Computed values

1. Co₂Pd₂GeSi [No. 99]: DFT-PBEsol density ρ 8.890 g/cm³, mean nearest-neighbor separation 2.285 Å, unit-cell edge length a 3.652 Å, c-axis lattice parameter 6.042 Å, average distance from the Pd site to its 12 nearest neighbors 2.631 Å
2. V₄WC₄P [No. 166]: PET-MAD-S 1.6 (machine-learned potential) polycrystalline shear modulus in the Voigt-Reuss-Hill approximation 141.8 GPa, modulus of elasticity (Hill average) 358.8 GPa, C11 437.0 GPa, C12 157.6 GPa, C13 173.4 GPa, C33 410.5 GPa
3. Tl₂MnSiSe₄ [No. 121]: WC maximum spin magnetic moment on a single atom 4.135 μB
4. CsTiSe₂ [No. 15], (100) in-plane biaxial strain of -2%: DFT-HSE06 (remark: doubtful) hole conductivity effective mass (directional harmonic mean) 4.291 mₑ
5. Zr2FeIr2CoAl2 [P-4m2], +1.5% uniaxial strain along [001]: DFT-r2SCAN (remark: doubtful) volume 15.0 A^3/atom
6. LiZn₂AlSe₄ [No. 82]: DFT-PBEsol heat of formation -0.85 eV/atom
7. C18H8N4O2 [C2/m], at 2 GPa: SG4 hole conductivity effective mass (directional harmonic mean) 1.708 mₑ
8. CaMgTi₄O₈ [No. 38]: DFT-HSE06 heat of formation -2.98 eV/atom
9. L12 YPd₃: DFT-r2SCAN volume 17.2 A^3/atom [measured: volume = 16.83 Å³/atom (diffraction)]
10. Au₂NiSn [No. 160], shear strain of +5.4% between the [11̄00] and [0001] directions: PET-MAD-S 1.6 (machine-learned potential) E_strain 2.226 meV atom⁻¹, shear stress τ 0.714 GPa
11. C₆H₁₀F₆N₂Si [No. 13], at 2 GPa: r²SCAN+rVV10 electron band mass 1.93 mₑ
12. ScTlSe₂O₈ [No. 164]: DFT-HSE06 (remark: doubtful: it includes the strain energy of another functional's geometry) heat of formation -1.40 eV/atom